Simulation summary

formula & symmetry & system & measured & method & remark & calculated band gap [eV] \\
\hline
ordered SnSe₀.₂₅S₀.₇₅ & Pm, monoclinic & (010) biaxial strain, ε = -2.4% & SnSe0.25S0.75 (alloy, orthorhombic, Pnma): smallest direct gap = 1.2 eV (film, UV-Vis transmission) & PBEsol & - & 0.17 \\
TaO & I4̄m2, tetragonal & - & - & HISS & - & 0.00 \\
MgLa₂FeO₆ & C2/m, monoclinic & - & - & r²SCAN & doubtful: the run may have ended in a false, metastable or unconverged electronic or spin state & 0.00 \\
Ag₂AlBSe₄ & I4̄, tetragonal & - & - & WC+SOC & - & 1.13 \\
KMg₄PAs₂ & P4/mmm, tetragonal & external pressure of 2 GPa & - & GW (G0W0 from r2SCAN) & - & 1.98 \\
Zr3NbTa6Si8 & P1 & - & - & HSE06 & - & 0.00 \\
NaSeO₄ & P1̄, triclinic & - & - & r²SCAN & - & 3.90 \\
Ni₂In & Cmcm, orthorhombic & -1.5% uniaxial strain parallel to [100] & - & MS2 & - & 0.00 \\
Zr2PdAuGa2 & P3m1 & P3m1 order with 25% unlike pairs & - & vdW-DF-cx & - & 0.00 \\
Sr₄MgZnSb₄ & Cm, monoclinic & (001) biaxial strain, ε = +1.5% & - & GW (G0W0 from PBEsol) & - & 1.11 \\
Na₂AlH₅ & P4/mmm, tetragonal & (110) biaxial strain, ε = +3.6% & - & DD-PBE0 & - & 4.24 \\
ZnAl₂O₄ & P4̄2m, tetragonal & fixed CdAl₂O₄ cell & - & HSE06 & - & 4.12 \\
KRb₃Li₄Te₄ & P1̄, triclinic & - & - & HSE06 & - & 3.12 \\
LaFCl₂ & R3m, rhombohedral & - & - & DD-RSH-CAM & - & 7.57 \\
KRbNaHoF₆ & P4/nmm, tetragonal & - & - & HSE06 & - & 6.79 \\
Pb₄CdTe₅ & C2/m, monoclinic & fixed Pb₄ZnTe₅ cell & - & r²SCAN & - & 0.49 \\